Computed values

CdI2-type SiS2 (P-3m1)
functional: r²SCAN+D3(BJ)
remark: without LO-TO splitting
highest optical phonon frequency at Γ: 579 1/cm
observed: SiS2 (bulk chain structure of edge-sharing tetrahedra, Ibam): highest zone-centre phonon = 630 cm⁻¹ (Raman)

Ti6CSb (R-3, No. 148)
functional: r²SCAN+rVV10
calculated bandgap: 0.00 eV

W4S7Se (Cm, No. 8)
functional: r²SCAN+D3(BJ)
average volume per atom: 18.3 Å3/atom

CdAs2 (I4122, No. 98), -1.6% strain applied along the [001] axis
functional: HSE06
average volume per atom: 25.4 Å3/atom

Mg2LaAg (F-43m)
functional: SevenNet-l3i5 (machine-learned potential)
incompressibility: 44 GPa

Al6Zr2Sc (P6/mmm, No. 191)
functional: PBEsol
formation energy: -0.47 eV per atom

ZrCu2Zn (Fm-3m)
functional: PBEsol
λe-ph: 0.328
electron MFP at room temperature: 7.730 nm

PtHf2S4Se2 (P3m1, No. 156)
functional: vdW-DF3-opt1
average volume per atom: 21.6 Å3/atom